[Tersoff (force field)] ordered Si0.5Ge0.5 [P3m1] (remark: without LO-TO splitting): highest-frequency Γ mode without LO–TO splitting = 503 1/cm; vs observed: Si0.5Ge0.5 (diamond-type random alloy, Fd-3m): highest zone-centre phonon 490 cm⁻¹ (film, 300 K, Raman scattering)
[optB88-vdW] Ti2W2MoS10, 2D sheet, keeping the Nb2W2MoS10 lattice: ionization energy = 6.32 eV
[DFT-LDA] NbCoSi [P-62m]: volume = 12.8 Å3/atom
[DFT-LDA] palladium diphosphide (PdP2) [C2/c], +1.5% equibiaxial strain in (001), other strain components zero: minimum optical phonon frequency ω_min at the Γ point (imaginary modes negative) = 119.2 1/cm